Calculated properties

Crystal  Space group  Case  Method  Theoretical energy gap [eV]  observed
pseudocubic In2CdSe4  -  -  HSE06@PBE  1.68  band gap 1.55 eV (α, indirect, photoconductivity)
rosiaite-type SrSb2O6  -  -  PBEsol  2.91  band gap 5.0 eV (powder, optical)
GeSi2N4  P21/m, no. 11  -0.5% biaxial strain in the (010) plane  PBEsol  3.70  -
indium gallium aluminum selenide InGa2AlSe4  P3m1, no. 156  -  HSEsol  1.44  -
zinc-blende AlN  -  -  GW (G0W0@PBE)  4.72  band gap 5.34 eV (zincblende)
soda niter (NaNO3)  -  -2% biaxial strain in the (0001) plane  HSE03  4.65  -
CoRu intermetallic  Pmm2, no. 25  -  PBEsol  0.00  -
InGa3Al2N6  P3m1  -2.25% biaxial strain in the (0001) plane, other dimensions held  PBEsol  1.00  -